DFT results

Formula, Space group, Theory, Volume [Å³/atom], measured
Cu8PbSr3O8, P-1, r2SCAN+U, 14.7, -
V2PdBaNa2O8, P-1, r2SCAN+rVV10, 14.0, -
Tl2O, P63mc, rev-vdW-DF2, 23.5, Tl2O (R-3m): volume = 22.51 Å³/atom (diffraction)
PtCu2Y2SrBa2O10, C2/m, r2SCAN+U, 14.0, -
Bi2BaO6, P-31m, r2SCAN, 17.5, -
BeS2, Pa-3, HSE06, 14.0, -
Ga3LiAs2Se2, P-4m2, r2SCAN+rVV10, 22.7, -
Fe6Ge16Si3, R-3m, r2SCAN, 18.7, -